We ran DFT-PBE on B1 SrS (110) (d_slab = 12.9 Å) and found that its conduction band minimum below the vacuum level is 1.94 eV. When Ag1 Cu2 Sn1 (100) (Pmn2₁) (d_slab = 6.7 Å) is calculated with DFT-PBEsol, the N(E) within ~0.2 eV of EF is 0.379 states/eV per atom. When ilmenite NiTiO3 (R-3) is calculated with DFT (LDA), the net magnetic moment μ is 0.40 Bohr magnetons per atom. As measured, NiTiO3 (R-3) has a saturation moment per atom of 0.446 μB (in a saturating field, 1.5 K, pulsed-field magnetisation). We ran PET-OMAD-S (machine-learned potential) on Pd2Si (P-62m) and found that its cell volume per atom is 13.9 A^3/atom. When it is measured, the volume is 13.94 Å³/atom (diffraction). We ran DFT-r2SCAN on neutral antisite In on the Pt sublattice (InPt) (12-fold site) in In1 Pb1 Pt5 (P4/mmm) (28-atom supercell) and found that its N(E) within ~0.4 eV of EF is 0.377 states/eV per atom. When a neutral missing Se atom (VSe) (site 5 of 5) in Mo2 Nb2 Se5 Te3 (Pm) (24 atoms per supercell, pure elements as reference) is calculated with PET-OMAD-S (machine-learned potential) (remark: doubtful: it includes the strain energy of another functional's geometry), the ΔEf is 2.77 eV. We ran DFT-PBEsol on a neutral missing Mn atom (VMn) in B20 MnSi (P2₁3) (32-atom supercell) and found that its N(E) within ~0.4 eV of EF is 0.743 states/eV per atom, its electron spin polarization in an energy window around EF is -17.57 %, its total magnetic moment per cell is 14.87 μB and its maximum site-projected spin moment is 1.115 μB. When Al1 Ga1 N1 P1 (11-20) (P3m1) (d_slab = 3.5 Å) is calculated with DFT-r2SCAN (remark: doubtful: it includes the strain energy of another functional's geometry), the surface formation energy is 0.48 J/m². We ran DFT-PBEsol on Ge1 Ru1 (110) (Pm-3m) (d_slab = 8.5 Å) and found that its work function is 4.84 eV. We ran DFT-PBEsol on a (001)-oriented film of Cu1 Zr2 (t ≈ 11 Å, outermost Zr atoms replaced with Hf) and found that its work function is 4.10 eV. When ordered HgS₀.₅Se₀.₅ (11-20) (P3m1) (d_slab = 8.7 Å) is calculated with PBE+D4, the E_vac − E_VBM is 5.63 eV. We ran DFT (LDA) on a neutral missing Sc atom (VSc) (6-fold site) in As2 C1 Sc2 Sr2 (P-6m2) (28-atom supercell) and found that its N(E) within ~0.4 eV of EF is 0.555 states/eV per atom.